DFT results

Calculations on scheelite-type HfSiO4 in I41/a with r2SCAN+rVV10 yield a bulk modulus B of 263 GPa. With r²SCAN, we obtain for Co<sub>2</sub>AlSi<sub>2</sub>(11-20) surface in P-3m1, No. 164 (no spin) a surface formation energy of 1.82 J/m². Calculations on TbVO<sub>3</sub> in Pnma, No. 62 with r2SCAN+U yield a cell volume per atom of 11.3 Å³ per atom. With r2SCAN+rVV10, we obtain for PbMgCdO<sub>4</sub> in Imma, No. 74 a formation energy from the elements of -1.70 eV per atom. Calculations on CsGaS2-mC16 in C2/c with r2SCAN+rVV10 yield a shear modulus G of 9 GPa and a Young's modulus of 23 GPa. Calculations on Ruddlesden-Popper Ba<sub>3</sub>Zr<sub>2</sub>S<sub>7</sub>(001) surface in I4/mmm, No. 139 with r2SCAN+rVV10 yield a surface formation energy of 0.47 J/m². With r2SCAN+rVV10, we obtain for PbFCl-type lanthanum sulfofluoride(100) surface (atoms: as cut) an ionisation potential from a semi-local functional of 4.19 eV and an electron affinity (semilocal DFT) of 2.37 eV. With r²SCAN, we obtain for Mn<sub>2</sub>Ni in I4/mmm, No. 139 (no spin) a cell volume per atom of 10.6 Å³ per atom. With r²SCAN, we obtain for YFeAl<sub>4</sub> in P2<sub>1</sub>/m, No. 11 a shear modulus G of 58 GPa and a Young's modulus of 143 GPa. With r²SCAN, we obtain for CaGaSn in P6<sub>3</sub>/mmc, No. 194 a crystallographic density D<sub>x</sub> of 4.95 g/cc, an energy relative to the most stable decomposition products of -21 meV/atom, an E<sub>coh</sub> of 3.32 eV per atom and a density of states at the Fermi energy of 0.10 per eV per atom. Calculations on pyrochlore Gd<sub>2</sub>Mo<sub>2</sub>O<sub>7</sub> with r²SCAN (remark: the magnetic order is undecided) yield a maximum local moment m<sub>max</sub> of 6.85 μ_B, a magnetization of 1.51 T, an absolute spin polarisation at the Fermi level of 100 % and an E(lowest non-FM order) − E(FM) of 0.0 meV per magnetic atom. Experimentally, Gd2Mo2O7 (Fd-3m) has an ordered moment of 5.7 μB (for Gd, 1.7 K, neutron powder diffraction) and a saturation moment per atom of 1.436 μB (cubic pyrochlore, powder, 2.5 K, magnetisation). With r2SCAN+D4, we obtain for BiGeTe<sub>3</sub> in P-31m, No. 162 a formation energy from the elements of -0.19 eV per atom. Calculations on the (10-1) surface of Sc6GeS5 in C2/m with r²SCAN yield an E<sub>vac</sub> − E<sub>F</sub> of 2.99 eV. With r²SCAN, we obtain for Fe<sub>4</sub>Ag in Fmmm, No. 69 a shear modulus G of 49 GPa and a Young's modulus of 132 GPa. With r²SCAN, we obtain for Sc<sub>4</sub>HfN<sub>5</sub> in I4/m, No. 87 (no spin) a formation energy from the elements of -2.19 eV per atom. With r²SCAN, we obtain for HfTi<sub>3</sub>N<sub>4</sub>(01-15) surface in R-3m, No. 166 an E<sub>vac</sub> − E<sub>F</sub> of 2.94 eV.